compound	symmetry	system	theory	remark	calculated E_g (direct) [eV]	lab value
rhombohedral Al2PAs	R3m	at 6 GPa	PBE0@PBE	-	3.567	-
tetragonal HfSn3O8	P-42m	-	HSE06	-	3.294	-
monoclinic Hf3SiO8	C2/m	-1% biaxial strain in the (010) plane	HSE06@PBE	-	4.546	-
zinc blende AlSb	-	+1.5% biaxial strain in the (111) plane	PBEsol	-	1.151	unstrained AlSb (zincblende, F-43m): smallest direct gap 2.3 eV (295 K, critical point E0, electroreflectance)
monoclinic InGa5P3As3	Cm	-0.75% biaxial strain in the (001) plane	GW (G₀W₀@PBE)	-	1.447	-
tetragonal Cd2ZnSe3	I-4m2	-	r2SCAN	-	1.181	Cd2ZnSe3 (alloy, P63mc): band gap 1.99 eV (295 K, photoluminescence)
InGaAlN3	Cc	-	PBEsol	-	1.508	-
monoclinic SbSeS	C2/m	on the lattice of BiSeS	vdW-DF-C09	-	0.609	-
PTeAsSe2	-	2D slab, +1.5% uniaxial strain in its plane, at right angles to a shortest lattice vector	revPBE+D3(BJ)	doubtful: the gap is so narrow that the bands may be crossed or inverted	0.226	-
wurtzite GaAs	P63mc	-	r2SCAN	-	0.942	GaAs (F-43m): band gap 1.42 eV (300 K, bulk)
rhombohedral SiC4	R3m	on the lattice of GeC4	LDA	-	2.802	-
antifluorite Li2Se	Fm-3m	-	PBE+D3(BJ)	-	3.606	-